DFT (r2SCAN) run on NaCdF3 in Pm-3m finished: volume = 16.7 Å³ per atom
WC run on orthorhombic Bi2Co3Cu3 in Amm2 finished: electronic DOS in a window of about ±0.2 eV centered on the Fermi energy = 1.086 states/eV per atom, electron spin polarization in an energy window around E_F = -62.47 %, maximum local spin moment = 1.444 μ_B
DFT (r2SCAN) run on tetragonal Pt5Zn in P4/mmm finished: electronic DOS in a window of about ±0.2 eV centered on the Fermi energy = 1.175 states/eV per atom, G_VRH = 60.67 GPa, isotropic Young's modulus in the Voigt–Reuss–Hill (VRH) scheme = 168.1 GPa, second-order elastic constant C11 = 382.4 GPa, second-order elastic constant C12 = 154.5 GPa, second-order elastic constant C13 = 208.3 GPa
PBEsol+DMFT run on ZrCo5 in F-43m, -1.2% uniaxial strain along [111] finished: largest persistent d-electron local moment in the paramagnet = 1.405 μ_B, instantaneous d-shell moment (maximum over sites) = 1.779 μ_B
PET-MAD-S 1.6 (machine-learned potential) run on rhombohedral HgMg3Te5Zn in R3m finished: G_VRH = 13.92 GPa, isotropic Young's modulus in the Voigt–Reuss–Hill (VRH) scheme = 37.19 GPa, second-order elastic constant C11 = 59.75 GPa, second-order elastic constant C12 = 28.07 GPa, second-order elastic constant C13 = 24.12 GPa, second-order elastic constant C33 = 67.65 GPa
TM run on tetragonal Cr2Si2Y in I4/mmm, +2% biaxial strain in the (001) plane finished: electronic DOS in a window of about ±0.2 eV centered on the Fermi energy = 0.482 states/eV per atom, maximum local spin moment = 2.405 μ_B, elastic strain energy = 8.895 meV per atom, mean biaxial stress (tension positive) = 4.246 GPa
DFT-PBEsol run on tetragonal B2FeIrY in I-4m2 finished: theoretical band-gap energy = 0.00 eV
rev-vdW-DF2 run on monoclinic Al2Cl2SSe in Pm, +2.4% uniaxial strain along [010], other dimensions held finished: m_e* = 0.31 m_e
DFT-PBEsol run on cubic AsFe3 in Pm-3n finished: ν (Hill average) = 0.305, polycrystalline longitudinal elastic wave velocity v_l = 5.956 km/s, transverse sound velocity v_t of the polycrystalline aggregate = 3.156 km/s, Debye temperature from elastic wave velocities = 463.5 K
DFT-PBEsol run on InAl3P2SbAs in Cm, -2% biaxial strain in the (100) plane finished: theoretical band-gap energy = 0.78 eV
r2SCAN+D3(BJ) run on hexagonal CdGa2O6Si in P-6m2 finished: density = 5.433 g/cm3, mean NN distance = 1.864 Å, unit-cell edge length a = 3.285 Å, c lattice constant = 12.29 Å, ⟨d⟩ from the Cd site to its 3 NNs = 1.897 Å
DFT-PBEsol run on full-Heusler Co2FeGa finished: magnetization M = 1.25 μB/atom [measured: saturation moment per atom = 1.26 μB]